Crystal	Symmetry	System	Method	Volume [Å³/atom]	experiment
RbO4Cl	No. 121	-	r2SCAN	19.2	RbO4Cl (Pnma): volume 16.82 Å³/atom (diffraction)
LiSbO2	C2/c	-	MACE-MPA-0 (machine-learned potential)	16.3	-
Mg4ZnO5	No. 139	at p = 3 GPa	rigid-ion Morse (force field)	9.3	-
AlBN2	No. 115	+0.75% (110) biaxial strain	PBEsol	8.1	-
Ti3Co2Ir3	No. 189	-3.6% axial strain in the [0001] direction	r2SCAN	13.4	-
KRbBr2F2	No. 107	-	LDA	23.3	-
Zr3S2Se4	No. 146	-	rVV10	25.1	-
ZrTe2	No. 166	-	HSE06+D3(BJ)	28.4	-
CsPbGaCl6	No. 149	-	PBEsol	34.3	-
La3AuGa2	No. 123	-0.75% (001) biaxial strain	PBEsol	25.4	-
AlTe	Fm-3m	+1.5% uniaxial strain along [001]	HSE06	24.7	-
SrPb3Se4	No. 65	-	PBEsol	28.9	-